{"formula": "BaCu2Al", "sg": "C2/m", "xc": "HISS+SOC", "volume [Å³ per atom]": 23.5}
{"formula": "GeAsSe", "sg": "Pnna", "xc": "r²SCAN+D3(BJ)", "volume [Å³ per atom]": 25.7, "lab value": "volume 24.94 Å³/atom (diffraction)"}
{"formula": "Mg2SnGeO6", "sg": "R3, No. 146", "xc": "HSE", "volume [Å³ per atom]": 10.4}
{"formula": "strontium peroxide", "sg": "Pa-3, No. 205", "xc": "HSE", "volume [Å³ per atom]": 15.9, "lab value": "SrO2 (I4/mmm): volume 13.76 Å³/atom (diffraction)"}
{"formula": "BaSrCuGe", "sg": "R3m, No. 160", "xc": "HSE", "volume [Å³ per atom]": 36.7}
{"formula": "NaLi3Sr2S4", "sg": "Cm, No. 8", "xc": "LDA", "volume [Å³ per atom]": 20.6}
{"formula": "Pt2IBr3", "sg": "P1", "case": "-2% biaxial strain in the (001) plane", "xc": "r²SCAN", "volume [Å³ per atom]": 30.1}
{"formula": "Ni2AuGa", "sg": "Fm-3m, No. 225", "xc": "AM05", "volume [Å³ per atom]": 12.8}
{"formula": "Sb4S5", "sg": "P21, No. 4", "case": "at 2 GPa", "xc": "MACE-MPA-0+D3(BJ) (machine-learned potential)", "remark": "doubtful: it relaxed to a cell whose proportions differ from the given one's by over 8%", "volume [Å³ per atom]": 24.3}
{"formula": "CaScLi2Ga2", "sg": "P-3m1, No. 164", "case": "+4.5% biaxial strain in the (0001) plane", "xc": "BEEF-vdW", "volume [Å³ per atom]": 22.6}
{"formula": "CdSnSb2", "sg": "I-42d, No. 122", "xc": "GGA-PBEsol", "volume [Å³ per atom]": 34.3}
{"formula": "carbon disulfide", "sg": "R-3c, No. 167", "case": "at 2 GPa", "xc": "HSE06+D3(BJ)", "volume [Å³ per atom]": 21.7}
{"formula": "CaAgGa2Si", "sg": "Imm2", "xc": "PET-OMat-S (machine-learned potential)", "volume [Å³ per atom]": 19.9}
{"formula": "In3NAs2", "sg": "Imm2, No. 44", "xc": "GGA-PBEsol", "volume [Å³ per atom]": 23.2}
{"formula": "YFe2Si2", "sg": "I4/mmm, No. 139", "xc": "GGA-PBEsol", "volume [Å³ per atom]": 14.5}
{"formula": "YCu2Si", "sg": "P63/mmc", "xc": "GGA-PBEsol", "volume [Å³ per atom]": 16.1}